Calculated properties

According to PBEsol, NiSiC [No. 216] has a volume of 10.4 Å³/atom.
At the PBEsol level, hafnium(IV) oxide [No. 137] shows a volume of 10.9 Å³/atom. In experiments on HfO2 (P21/c), the volume is 11.53 Å³/atom (diffraction).
At the PBE+U level, Fe2MnAg3O6 [No. 164] shows a volume of 12.9 Å³/atom.
At the PBEsol level, In4Ni [No. 68] (+2% (001) biaxial strain) (remark: doubtful: the cell's symmetry or starting geometry may have kept it from a lower structure) shows a volume of 23.1 Å³/atom.
According to PET-OMat-S (machine-learned potential), CoIr2Ru2 [No. 160] (uniaxially strained by +3% along [0001]) has a volume of 13.9 Å³/atom.
At the LDA level, 1T-TiTe2 [P-3m1] shows a volume of 25.4 Å³/atom. Measurements on TiTe2 (P-3m1) find a volume of 26.76 Å³/atom (diffraction).
According to rigid-ion Morse (force field), TiZr3O8 [No. 115] (under 10 GPa pressure) (remark: doubtful) has a volume of 10.4 Å³/atom.
According to PBEsol, VHfO4 [No. 65] (under 4 GPa pressure) has a volume of 10.9 Å³/atom.